In the lab, Sc2Si2O7 (C2/m) shows a volume of 11.47 Å³/atom (diffraction). Within LDA, thortveitite (Sc2Si2O7) (C2/m) is found to have a cell volume per atom of 11.1 Å³ per atom.
Within WC, the tin silicide SnSi3 (P3m1) is found to have a cell volume per atom of 23.7 Å³ per atom.
the hafnium titanium silicide HfTiSi2 (P21/m) was studied in PBE, where its cell volume per atom equals 16.2 Å³ per atom.
As measured, PtSi (Pnma) has a volume of 14.95 Å³/atom (diffraction). Within PBEsol, MnP-type PtSi is found to have a cell volume per atom of 14.9 Å³ per atom.
In experiments on Si (Fd-3m), the volume is 20.02 Å³/atom (300 K, diffraction). Within MACE-MPA-0 (machine-learned potential), Si-I is found to have a cell volume per atom of 20.4 Å³ per atom.
Co2NiSi6 (P-3m1) was studied in PET-OMat-S (machine-learned potential), where its cell volume per atom equals 12.9 Å³ per atom.
Within r²SCAN, Ir4NiPd3Ge3Si5 (Pm) is found to have a cell volume per atom of 14.7 Å³ per atom.
Within LDA, PbAl2SnO6 (R3) is found to have a cell volume per atom of 10.6 Å³ per atom.
the zirconium titanium niobium nitride Zr2Ti2NbN5 (C2/m) was studied in PET-MAD-S 1.6 (machine-learned potential), where its cell volume per atom equals 10.9 Å³ per atom.
Within PET-OMat-S (machine-learned potential), Pb2SnGeCl8 (Pm) is found to have a cell volume per atom of 30.3 Å³ per atom.
Within MACE-MPA-0 (machine-learned potential), K2BiSbO6 (R3) is found to have a cell volume per atom of 16.9 Å³ per atom.
Al2PAs (P-4m2) was studied in GFN1-xTB (tight binding), where its cell volume per atom equals 21.4 Å³ per atom.